DFT results

Q: What does GW (G₀W₀@r2SCAN) give for C10H12Br2CuN4O2 (P-1) (at 1 GPa)?
A: The calculated E_gap is 3.18 eV.

Q: What does vdW-DF3-opt2 give for rock-salt ZnTe?
A: The volume per atom is 23.3 Å³ per atom.
In the lab, ZnTe (F-43m) shows a volume of 28.22 Å³/atom (diffraction).

Task: estimate the SCAN result for GaBN₂ (P4̄m2) (ε = +2% along [110], all other strain components zero) (remark: doubtful: the result may have an error that comes from the set-up or the analysis).
Answer: conduction-band effective mass 0.45 m0

Q: What does PBEsol+DMFT give for Ti3S3Se2Te (P3m1)?
A: The largest persistent d-electron local moment in the paramagnet is 0.160 μB, the maximum instantaneous local moment of a d shell is 1.537 μB and the ratio of the quasiparticle effective mass to the band mass is 1.142.

Task: estimate the MACE-MPA-0 (machine-learned potential) result for Cu₇AuIn (Imm2).
Answer: volume per atom 13.8 Å³ per atom

Q: What does DFT (r2SCAN) give for CaNiF₆ (R3̄) (remark: doubtful: two programs disagree under PBEsol)?
A: The reflectivity at 589 nm is 12.22 % and the optical constant n at 589 nm is 2.075.

Q: What does r2SCAN+rVV10 give for Y₂Zn₂Cd (P4/mbm)?
A: The calculated E_gap is 0.00 eV.

Task: estimate the AM05 result for Na₂MgH₄ (I4/mmm) (remark: without LO-TO splitting).
Answer: maximum zone-center phonon frequency (no LO-TO splitting) 1417 cm⁻¹